DFT results

Hg$_{4}$Cd$_{2}$Te$_{3}$SSe$_{2}$ [P1] by Stillinger-Weber (force field) -> volume 30 Å³ per atom
SnZrS$_{2}$Te$_{2}$ [P3m1], +0.75% [11$\bar{2}$0] uniaxial strain by r²SCAN+D3(BJ) -> volume 27 Å³ per atom
SnGeSi$_{6}$ [P$\bar{4}$2m] by HSE06 hybrid DFT -> volume 22 Å³ per atom
K$_{2}$O (potassium oxide) [P4$_{2}$/mnm] by PET-MAD-S 1.6 (machine-learned potential) -> volume 25 Å³ per atom [observed: K2O (Fm-3m): volume 22.22 Å³/atom (diffraction)]